How well do first-principles methods describe Na3InS3 (C2/c)?

### Volume
| source | value | notes |
|---|---|---|
| measured | 25.03 Å³/atom | diffraction |
| r2SCAN meta-GGA | 25.07 Å³/atom | calculated |
| r²SCAN+rVV10 | 24.58 Å³/atom | calculated |